First-principles data

formula, space group, case, theory, remark, computed band gap [eV], expt.
SrPdAgAs2, P4/nmm, "(100) surface, 8.8 Å film", HSE06 hybrid DFT, -, 0.00, -
ZnRhRuTi, -, "film, in (110) orientation,, t ≈ 9 Å, outermost Rh atoms replaced with Ir", HISS+SOC, -, 0.00, -
Mg₆S₅Se(010) surface, C2/m, thickness t = 11.1 Å, HSE12s, -, 2.70, -
BiCa(101̄0) surface, P6₃/mmc, thickness t = 4.2 Å, r2SCAN meta-GGA, -, 0.00, -
Mo₄W₅Nb(110) surface, P4/mmm, thickness t = 6.7 Å, r2SCAN meta-GGA, -, 0.00, -
Sn₂CuPd(112̄0) surface, P3̄m1, thickness t = 6.1 Å, DFT (PBEsol), -, 0.00, -
GeS₂, Fdd2, -, HSE06 hybrid DFT, -, 3.54, GeS2 (amorphous): optical gap = 3.15 eV
Ga₃N₂P(112̄0) surface, P3m1, thickness t = 8.5 Å, DFT (PBEsol), -, 0.47, -
AgFeO2, C2/c, "(001) surface, 9.9 Å film", HSE06 hybrid DFT, doubtful, 2.18, "bulk AgFeO2 (3-layer polytype, R-3m): optical gap = 1.82 eV (powder, diffuse reflectance)"
RuNiLaGe₂(100) surface, I4̄m2, thickness t = 6.1 Å, DFT (PBEsol), -, 0.00, -
GaInNa₂Se₄(100) surface, I4̄, thickness t = 10.1 Å, optB88-vdW, -, 1.52, -
Hg₃CdTe₄, Amm2, -, HSE06 hybrid DFT, -, 0.45, -
Th₂S₂SeH₂, R3̄m, "two-dimensional structure, 2-layer stack", HSEsol, -, 3.51, -
BaHfWN4, P21/m, "(100) surface, 10.8 Å film", HSE06 hybrid DFT, -, 2.36, -
NiRh₃(110) surface, Pmmm, thickness t = 4.3 Å, DFT-LDA, -, 0.00, -
La2Cu2GeSn, P-6m2, -, HSE06 hybrid DFT, -, 0.00, -
InAl2P3, Cc, "(010) surface, 5.9 Å film", HISS, -, 1.55, -
WSrO₄, -, "film, in (010) orientation,, film thickness ~12 Å, plane indexed on the ordered lattice, Se replacing the outermost O atoms", HSE06 hybrid DFT, -, 2.11, -
ScZrGe, P4/nmm, "(001) surface, 7.5 Å film", HSE06 hybrid DFT, -, 0.00, -
GaZn₃Pt₄(100) surface, I4/mmm, thickness t = 8.0 Å, HISS, -, 0.00, -
LaPt3Al2, Cmcm, "(110) surface, 6.3 Å film", r2SCAN meta-GGA, -, 0.00, -
U₂SbN₂(100) surface, I4/mmm, thickness t = 3.8 Å, PBEsol+D3(BJ)-ATM, -, 0.00, -
ZnPI, P2₁/m, -, LDA (VWN), -, 0.00, -
Cd₂Pr, -, "film, in (101̄0) orientation,, t ≈ 9 Å, outermost Cd atoms replaced with Pb", HSE06 hybrid DFT, -, 0.00, -
MoSeTe, Pnnm, -, HSE06+D3, -, 1.27, -
Cu2Sn3, -, "(0001) film, about 13 Å thick", MVS, -, 0.00, -
Cd5HgS3TeSe2, Cm, -, optPBE-vdW, -, 0.18, -
Nb₄SiBi₂(101) surface, I4/mcm, thickness t = 11.1 Å, rev-vdW-DF2, -, 0.00, -
YMgGe, I4/mmm, -, r2SCAN meta-GGA, -, 0.00, -
MgAsTe₂Br, C2/m, -, GW (G0W0 from r2SCAN), -, 1.56, -
CuTiZr₂(110) surface, P4/mmm, thickness t = 8.7 Å, HSE06 hybrid DFT, -, 0.00, -
InAu₂Sr(101̄0) surface, P6₃/mmc, thickness t = 4.1 Å, HSE06 hybrid DFT, -, 0.00, -